With PBE, we obtain for InGa₅PAs₅ (No. 8) a volume of 24.1 Å³ per atom.

In experiments on LaH2 (Fm-3m), the volume is 15.09 Å³/atom (diffraction). Calculations on cubic LaH₂ with r2SCAN yield a volume of 15.2 Å³ per atom.

Calculations on HfZrN2 (P4/mmm) with SevenNet-0 (machine-learned potential) yield a lowest optical phonon at the zone centre (negative if imaginary) of -39.77 cm⁻¹.

Experiment gives ThAu2 (P6/mmm) a volume of 22.06 Å³/atom (diffraction). Calculations on ThAu2 (P6/mmm) with r2SCAN yield a volume of 22.8 Å³ per atom.

With PBEsol, we obtain for HfTiO₄ (No. 30) (biaxial ε∥ = +1.2%, (001) plane) a volume of 11.3 Å³ per atom.

In experiments on MnGeO3 (orthopyroxene (enstatite type), Pbca) at ambient pressure, the ordered moment is 4.04 μB (for Mn, 4.2 K, second Mn sublattice, neutron diffraction). Calculations on MnGeO₃ (No. 161) (at 7.5 gigapascals) with r2SCAN (remark: not the ground state) yield a largest spin moment on one atom of 4.523 μB.

Calculations on RhNiAl₂ (No. 123) (at 6 gigapascals) with PBEsol yield a density of states within about 0.2 eV of the Fermi level of 0.410 states/eV per atom and a mean Fermi velocity of 4.830 10⁵ m/s.

Calculations on SnGe (No. 44) (-1% uniaxial strain parallel to [010]) with GFN1-xTB (tight binding) yield a volume of 28.3 Å³ per atom.